Computed values

* Mo₂WS₆, two-dimensional crystal: PBE (remark: doubtful: it includes the strain energy of another functional's geometry) E_form -0.87 eV atom⁻¹
* CuTi in R3̄m, using the TiAl cell parameters: PBE density of electronic states g(E) within roughly 0.2 eV on either side of the Fermi level 1.555 states/eV per atom
* cubic perovskite BaNbO3 in Pm-3m: MS2 mean atomic volume 14.0 A^3/atom; vs measured: volume = 13.18 Å³/atom (diffraction)
* Al₃PAsSb in P3m1: r2SCAN E_form -0.48 eV atom⁻¹